{"formula": "SnGeO4", "sg": "P-421m, no. 113", "xc": "r2SCANh", "volume [Å³ per atom]": 10.5}
{"formula": "Hf3Ni4As4", "sg": "Pm, no. 6", "case": "temperature: 300", "xc": "DFT (r2SCAN)", "remark": "without scattering by electrons; metallic, and in good metals electrons carry most of the heat; the lattice part leaves out scattering by electrons, so may be too high", "lattice thermal conductivity in its best direction at 300 K by the Boltzmann equation in r2SCAN [W/(m K)]": 5.46, "mean lattice thermal conductivity with one isotope of each element at 300 K by the Boltzmann equation in r2SCAN [W/(m K)]": 4.57, "lattice thermal conductivity along a at 300 K by the Boltzmann equation in r2SCAN [W/(m K)]": 3.64, "lattice thermal conductivity along b at 300 K by the Boltzmann equation in r2SCAN [W/(m K)]": 5.46, "lattice thermal conductivity along c at 300 K by the Boltzmann equation in r2SCAN [W/(m K)]": 4.53}
{"formula": "Li2CeN2", "sg": "P-3m1, no. 164", "xc": "r2SCANh", "calculated band gap [eV]": 2.37}
{"formula": "CaAsP2", "sg": "P-1, no. 2", "xc": "DFT (r2SCAN)", "volume [Å³ per atom]": 21.3}
{"formula": "CuGa2AsSe2", "sg": "I-4m2, no. 119", "xc": "r2SCAN+rVV10", "shear modulus [GPa]": 36, "Young's modulus [GPa]": 93}
{"formula": "orthorhombic CaZrO3", "sg": "Pnma", "xc": "diffusion Monte Carlo on cohesion (with LDA's fixed nodes)", "cohesive energy by diffusion Monte Carlo [eV per atom]": 6.88}
{"formula": "La2NiGa", "sg": "P21/m, no. 11", "case": "(10-1) slab, spin polarisation off", "xc": "r2SCAN+rVV10", "work function [eV]": 2.37}
{"formula": "Ti3AlC4", "sg": "Pm-3m", "xc": "DFT (r2SCAN)", "bulk modulus [GPa]": 246}
{"formula": "Ti3ZnN", "sg": "Pm-3m, no. 221", "xc": "DFT (r2SCAN)", "density [g/cm³]": 5.43, "energy above competing phases [meV/atom]": 23, "cohesive energy [eV/atom]": 5.04, "states at Fermi level [per eV per atom]": 0.61}
{"formula": "LaIr3Ge2", "sg": "P6/mmm, no. 191", "case": "(11-21) slab", "xc": "DFT (r2SCAN)", "surface energy [J/m²]": 1.41}
{"formula": "CaMg2As2", "sg": "P-3m1, no. 164", "xc": "diffusion Monte Carlo on cohesion (with LDA's fixed nodes)", "cohesive energy by diffusion Monte Carlo [eV per atom]": 3.237}
{"formula": "Mn2FeTaO6", "sg": "R3, no. 146", "case": "(10-17) slab", "xc": "r2SCAN+U", "surface energy [J/m²]": 1.00}
{"formula": "Mg2Cd2Te3Se", "sg": "Cm, no. 8", "case": "light: lamp, lifetime: 1, gap: HSE06, bands: semilocal", "xc": "a photovoltaic cell's simulation (drift-diffusion, with HSE06's gap and AMSET on r2SCAN's bands)", "cell efficiency under the lamp [%]": 24.8, "open-circuit voltage under the lamp [V]": 0.92, "short-circuit current per watt under the lamp [mA/W]": 349, "fill factor under the lamp [%]": 77}
{"formula": "CrIn4", "sg": "Im-3m, no. 229", "case": "(411) slab", "xc": "DFT (r2SCAN)", "work function [eV]": 3.99}
{"formula": "spinel MgV2O4", "sg": "Fd-3m, no. 227", "experiment": "volume = 10.66 Å³/atom (diffraction)", "xc": "DFT (r2SCAN)", "volume [Å³ per atom]": 10.6}
{"formula": "Ho4BS3", "sg": "Cmmm, no. 65", "xc": "DFT (r2SCAN)", "shear modulus [GPa]": 67, "Young's modulus [GPa]": 163}
{"formula": "Mn2Pd4InSb", "sg": "R-3m, no. 166", "xc": "DFT (r2SCAN)", "shear modulus [GPa]": 28, "Young's modulus [GPa]": 77}
{"formula": "HfTa3N6", "sg": "P21/m, no. 11", "case": "double counting: following, bands: r2scan, kelvin: 600", "xc": "r2SCAN+DMFT at 600 K", "magnetic ions' share of the states at the poorer edge of the gap by DMFT, taken as 0 if there is no gap or a wide band sets it [%]": 0.00}
{"formula": "barium digermanide", "sg": "Pnma, no. 62", "experiment": "band gap = 1.0 eV (orthorhombic)", "xc": "hybrid DFT (HSE06)", "calculated least direct gap [eV]": 1.07, "calculated band gap with spin-orbit coupling [eV]": 0.93}
{"formula": "aluminium nitride", "xc": "the relaxation of a second structure type (r2SCAN)", "calculated change of the functional's gap to the rock-salt form [eV]": 0.64, "change of volume to the rock-salt form [%]": -20.9}
{"formula": "TaMo2O6", "sg": "P42/mnm, no. 136", "xc": "hybrid DFT (HSE06)", "calculated band gap [eV]": 0.92}
{"formula": "MnCo4Al3", "sg": "Pmmm", "xc": "DFT (r2SCAN)", "density [g/cm³]": 6.71, "energy above competing phases [meV/atom]": 20, "cohesive energy [eV/atom]": 4.54, "states at Fermi level [per eV per atom]": 0.33}
{"formula": "GdV2O4", "sg": "I41/amd, no. 141", "xc": "DFT (r2SCAN)", "largest atomic moment [μB]": 6.82, "magnetisation [T]": 0.00, "lead of parallel spins over the best other order [meV per magnetic atom]": -72}
{"formula": "Bi2In2Te5", "sg": "Cm, no. 8", "xc": "HSEsol", "calculated band gap [eV]": 0.00}
{"formula": "Th2GeN2", "sg": "I4/mmm, no. 139", "xc": "DFT (r2SCAN)", "remark": "the magnetic order is undecided", "largest atomic moment [μB]": 0.39, "magnetisation [T]": 0.00, "size of the spin polarisation at Fermi level [%]": 0.00, "lead of parallel spins over the best other order [meV per magnetic atom]": 0.0}
{"formula": "PZT 20/80", "sg": "P4, no. 75", "xc": "r2SCAN+rVV10", "shear modulus [GPa]": 55, "Young's modulus [GPa]": 141}
{"formula": "CuIn3P2S2", "sg": "P-4m2, no. 115", "xc": "AFQMC on cohesion (against r2SCAN)", "correction by AFQMC to the cohesive energy [eV per atom]": 0.08}
{"formula": "Sr2CeTaO6", "sg": "C2/m", "xc": "r2SCAN+U", "remark": "not an altermagnet", "spin polarisation of a current along its best direction [%]": 0.00, "largest altermagnetic splitting [eV]": 0.00, "mean altermagnetic splitting [eV]": 0.000}
{"formula": "Al2GeTe", "sg": "I-42d", "case": "gap: HSE06, wavelength: 589, thickness: 500", "xc": "r2SCAN with independent particles and HSE06's gap", "spread of the onset of absorption between polarisations [eV]": 0.11, "absorption coefficient at 589 nm [per μm]": 0.02, "limiting solar efficiency of a film 500 nm thick [%]": 10.4, "electronic permittivity by independent particles": 9.72}
{"formula": "Hf3GaN", "sg": "Pm-3m, no. 221", "xc": "DFT (r2SCAN)", "calculated band gap [eV]": 0.00}
{"formula": "Ca2Mn2C3", "sg": "C2/m, no. 12", "xc": "DFT (r2SCAN)", "calculated band gap [eV]": 0.00}
{"formula": "palladium diphosphide", "sg": "C2/c, no. 15", "xc": "hybrid DFT (HSE06)", "net magnetic moment [μB per atom]": 0.00}